Simulation summary

Compound & Symmetry & Case & Method & Remark & Result & experiment \\
\hline
iridium dinitride & P2_1/c & uniaxial strain ∥ [010]: +1% & DFT (PBEsol) & - & atomic volume 9.2 Å³ per atom & - \\
CrAl & Pm-3m & - & hybrid DFT (HSE06) & - & net spin moment 0.00 Bohr magnetons per atom & - \\
MnCr2GeS6 & R3 & ordering with R3 symmetry, 25% of pairs unlike & DFT (PBEsol) & - & net spin moment 0.70 Bohr magnetons per atom & - \\
C10H10Cl4N2Pt & C2/m & under an applied pressure of 1.5 GPa & r²SCAN+D3(BJ) & doubtful & hole effective mass m_h* harmonically averaged over directions 4.868 m₀ & - \\
magnesium tetraboride & Pnma & -1.2% equibiaxial strain in (100) & DFT (PBEsol) & - & atomic volume 8.7 Å³ per atom & unstrained MgB4 (Pnma): volume = 9.04 Å³/atom (diffraction) \\
NaCaSb & F-43m & - & DFT (r2SCAN) & - & CBM effective mass 0.54 m₀ & - \\
Sc2Ga3 & Immm & +0.5% equibiaxial strain in (100) & DFT (r2SCAN) & - & atomic volume 18.8 Å³ per atom & - \\
MoRh2Pt & Pmm2 & uniaxial strain ∥ [010]: +2.25% & DFT (r2SCAN) & - & a-axis length 2.736 angstrom; cell parameter along the b axis 4.471 angstrom; lattice parameter c 4.787 angstrom; mass density 14.09 g cm⁻³; mean nearest-neighbor separation 2.716 angstrom; shortest Mo–X distance (X in the first shell) 2.706 angstrom & - \\
1T-hafnium(IV) telluride & - & -1.2% equibiaxial strain in (0001) & rev-vdW-DF2 & - & atomic volume 29.3 Å³ per atom & - \\
Sr2UCdO6 & Fm-3m & - & hybrid DFT (HSE06) & - & atomic volume 15.5 Å³ per atom & - \\
MnNi5Al4 & P4/mmm & - & DFT (PBEsol) & - & DOS near E_F (about ±0.2 eV) 0.523 states/eV per atom; spin polarization near the Fermi level -10.72 %; highest spin magnetic moment among all atomic sites 3.395 Bohr magnetons; magnetocrystalline anisotropy energy (MAE, easy axis positive) 0.000 meV/atom; magnetocrystalline anisotropy energy per unit volume (positive values favor an easy axis) 0.005 MJ/m³; M_orb for the most magnetic atomic species 0.012 Bohr magnetons & - \\
Pt3PdGe4 & Pm & fixed Pt3NiGe4 cell & PET-OMat-S (machine-learned potential) & - & K_0 168 GPa & - \\